Simulation summary

With DFT-HSE06, we obtain for cubic Mg1 S1 (F-43m, no. 216) (on the r2SCAN structure) a calculated smallest direct gap of 4.53 eV.
With DFT-r2SCAN, we obtain for sulvanite Cu3NbS4 a cohesive energy (E_c) of 4.46 eV atom⁻¹.
In experiments on Co2Si (Pnma), the volume is 10.89 Å³/atom (diffraction). Calculations on orthorhombic Co2Si with optB88-vdW yield a volume of 10.7 Å³/atom.
As measured, MnF2 (P42/mnm) has a refractive index of 1.476 (rutile, single crystal) and a size of the birefringence of 0.029 (at 632 nm). Calculations on rutile MnF2 (on the r2SCAN+D3 structure) with DFT-HSE06 (remark: on the structure from r²SCAN+D3, of the electrons alone, at long wavelengths) yield a refractive index of 1.52 and a birefringence magnitude of 0.0256.
In the lab, BeH2 (Ibam) shows a = 4.16, b = 9.082, c = 7.707 Å (diffraction, on the paper's own axes). Calculations on body-centered orthorhombic BeH2 with PBE+D3 yield a cell parameter a of 3.956 Å, a lattice parameter b of 8.725 Å and a lattice parameter c of 7.484 Å.
Calculations on orthorhombic Cl2 Yb1 (Pbca, no. 61) with HSE06+D3 yield a calculated smallest direct gap of 3.55 eV.
Measurements on CdGeAs2 (I-42d) find a = 5.943, c = 11.217 Å (tetragonal). With vdW-DF-cx, we obtain for chalcopyrite CdGeAs2 (I-42d, no. 122) a cell parameter a of 5.969 Å and a lattice parameter c of 11.285 Å.
When Cu1 P2 (P21/c) is measured, the volume is 16.14 Å³/atom (diffraction). With vdW-DF2, we obtain for monoclinic Cu1 P2 (P2_1/c, no. 14) (remark: it relaxed far from the starting structure) a volume of 18.8 Å³/atom.
Calculations on Ba5Ta4O15 (P-3m1) with DFT (LDA) yield a formation energy per atom of -3.39 eV atom⁻¹.
As measured, Cu1 La1 O1 S1 (P4/nmm) has a = 3.994, c = 8.521 Å. Calculations on tetragonal Cu1 La1 O1 S1 (P4/nmm, no. 129) with optB88-vdW yield a cell parameter a of 3.996 Å and a lattice parameter c of 8.513 Å.
Calculations on rhombohedral CsGeCl3 (R3m) with DFT-r2SCAN yield a cell parameter a of 7.707 Å and a lattice parameter c of 9.517 Å.
In experiments on Mg7Si4O14(OH)2 (Pmma), the volume is 9.28 Å³/atom (diffraction). With vdW-DF3-opt2, we obtain for Mg7Si4O14(OH)2 (C2) a volume of 9.4 Å³/atom.